DFT results

According to PBE, vanadium diboride (P6/mmm, hexagonal) (with the lattice vectors of TiB₂) has an electronic density of states near the Fermi level (within about 0.2 eV) of 0.544 states/eV per atom, an average Fermi velocity of 4.018 10⁵ m/s, a direction-averaged Drude plasma frequency of 5.513 eV, an intraband plasma energy for polarisation parallel to the basal plane of 5.194 eV, a Drude plasma frequency for light polarized along c of 6.103 eV and a mean ρ0 × λ over crystal directions of 7.288 10⁻¹⁶ Ω m².
According to PBE, alpha-ditantalum carbide has an electronic density of states near the Fermi level (within about 0.2 eV) of 0.235 states/eV per atom and an average Fermi velocity of 4.456 10⁵ m/s.
According to PBEsol, Hf3IrSi4 (Pm) (on the lattice of Ti3IrSi4) has an electronic density of states near the Fermi level (within about 0.2 eV) of 0.364 states/eV per atom.
According to PBEsol, ZrWC₂ (R3̄m, rhombohedral) has an electronic density of states near the Fermi level (within about 0.2 eV) of 0.285 states/eV per atom and an average Fermi velocity of 5.994 10⁵ m/s.
At the PBE level, Pb3Si5 (Pmm2) (-1% uniaxial strain along [100]) shows an electronic density of states near the Fermi level (within about 0.2 eV) of 0.236 states/eV per atom.
According to LDA, CaTaO₃ (I4/mcm, tetragonal) (with the lattice vectors of CaRuO₃) has an electronic density of states near the Fermi level (within about 0.2 eV) of 0.248 states/eV per atom.
At the PBE+D3(BJ) level, GaAlNSb (Pmm2, orthorhombic) shows an electronic density of states near the Fermi level (within about 0.2 eV) of 0.317 states/eV per atom and an average Fermi velocity of 7.487 10⁵ m/s.
At the PBEsol level, Hf4ZrC5 (R-3m) (+2% biaxial strain in the (0001) plane) shows an electronic density of states near the Fermi level (within about 0.2 eV) of 0.147 states/eV per atom.
At the r2SCAN level, GaSb (I-4m2) (at 1 GPa) shows an electronic density of states near the Fermi level (within about 0.2 eV) of 0.348 states/eV per atom and an average Fermi velocity of 12.99 10⁵ m/s.
According to vdW-DF-cx, Mn₂PI (P6̄m2, hexagonal) (remark: not the ground state) has an electronic density of states near the Fermi level (within about 0.2 eV) of 0.912 states/eV per atom, an average Fermi velocity of 2.889 10⁵ m/s, a spin polarisation near the Fermi level of -32.23 % and a largest atomic spin magnetic moment of 2.954 μ_B.
According to r2SCAN, NiAl3 (R-3m) (+1.5% uniaxial strain along [0001]) has an electronic density of states near the Fermi level (within about 0.2 eV) of 0.308 states/eV per atom, an average Fermi velocity of 7.124 10⁵ m/s, a strain energy per atom of 1.522 meV/atom and a tension-positive uniaxial stress of 2.330 GPa.
At the PBEsol level, VNbO4 (Cmmm) shows an electronic density of states near the Fermi level (within about 0.2 eV) of 0.570 states/eV per atom, a spin polarisation near the Fermi level of 82.65 % and a largest atomic spin magnetic moment of 1.192 μ_B.
According to PBE+rVV10L, C15 Laves phase BaPd2 (Fd-3m) (+1.6% biaxial strain in the (001) plane) (remark: doubtful) has an electronic density of states near the Fermi level (within about 0.2 eV) of 0.227 states/eV per atom.
At the r2SCAN level, rocksalt SmO (pressure: 12 GPa) shows an electronic density of states near the Fermi level (within about 0.2 eV) of 1.119 states/eV per atom, an average Fermi velocity of 1.426 10⁵ m/s, a spin polarisation near the Fermi level of 85.52 % and a largest atomic spin magnetic moment of 5.389 μ_B.
According to PBEsol, In2MnGeTe5 (P3m1) has an electronic density of states near the Fermi level (within about 0.2 eV) of 0.391 states/eV per atom, a spin polarisation near the Fermi level of 15.28 % and a largest atomic spin magnetic moment of 4.244 μ_B.
According to PBE+U, Sr₂ZrNbO₆ (P4/mmm, tetragonal) (with the lattice vectors of Sr₂TiNbO₆) has an electronic density of states near the Fermi level (within about 0.2 eV) of 0.199 states/eV per atom.
At the PBEsol level, RuCuNb₂ (P4/mmm, tetragonal) shows an electronic density of states near the Fermi level (within about 0.2 eV) of 0.791 states/eV per atom, an average Fermi velocity of 3.315 10⁵ m/s, an arithmetic mean of the Voigt and Reuss shear moduli of 53.78 GPa, a VRH-averaged elastic modulus E of 148.6 GPa, a single-crystal elastic constant C11 of 269.7 GPa and a single-crystal elastic constant C12 of 174.8 GPa.
At the PBE level, Ti (Fm-3m) shows an electronic density of states near the Fermi level (within about 0.2 eV) of 1.718 states/eV per atom, an average Fermi velocity of 3.392 10⁵ m/s, an arithmetic mean of the Voigt and Reuss shear moduli of 37.71 GPa, a VRH-averaged elastic modulus E of 101.3 GPa, a single-crystal elastic constant C11 of 133.3 GPa and a single-crystal elastic constant C12 of 94.81 GPa. In experiments on Ti (P63/mmc), the shear modulus is 43.8 GPa (293 K) and the Young's modulus is 107 GPa (in tension).
At the r2SCAN level, Ni₅Ga₃ (Cmmm, orthorhombic) (under uniaxial strain of +2% in the [001] direction, other dimensions fixed) shows an electronic density of states near the Fermi level (within about 0.2 eV) of 0.481 states/eV per atom, a strain energy per atom of 3.777 meV/atom and a tension-positive uniaxial stress of 5.096 GPa.
At the r2SCAN level, CuGaCd (Pmmm, orthorhombic) (-2.25% equibiaxial strain in (001)) shows an electronic density of states near the Fermi level (within about 0.2 eV) of 0.281 states/eV per atom and an average Fermi velocity of 11.03 10⁵ m/s.
According to r2SCAN, NdMn2Si2 (I4/mmm) (+2% uniaxial strain along [001]) has an electronic density of states near the Fermi level (within about 0.2 eV) of 0.606 states/eV per atom, a spin polarisation near the Fermi level of -28.14 % and a largest atomic spin magnetic moment of 2.672 μ_B. When unstrained NdMn2Si2 (I4/mmm) is measured, the ordered moment is 2.83 μB (for Nd, 1.6 K, neutron diffraction).
At the PBE+D3 level, InBP₂ (R3m, rhombohedral) (-2% equibiaxial strain in (0001)) shows an electronic density of states near the Fermi level (within about 0.2 eV) of 0.152 states/eV per atom, an average Fermi velocity of 3.969 10⁵ m/s, a strain energy per atom of 6.145 meV/atom and an average in-plane normal stress (+ tensile, − compressive) of -2.529 GPa.
According to rVV10, Hf3NbN4 (R-3m) has an electronic density of states near the Fermi level (within about 0.2 eV) of 0.344 states/eV per atom.
According to PBE, HfZrC2 (R-3m) (+2% biaxial strain in the (0001) plane, other dimensions held) has an electronic density of states near the Fermi level (within about 0.2 eV) of 0.145 states/eV per atom, a strain energy per atom of 17.62 meV/atom and an average in-plane normal stress (+ tensile, − compressive) of 10.76 GPa.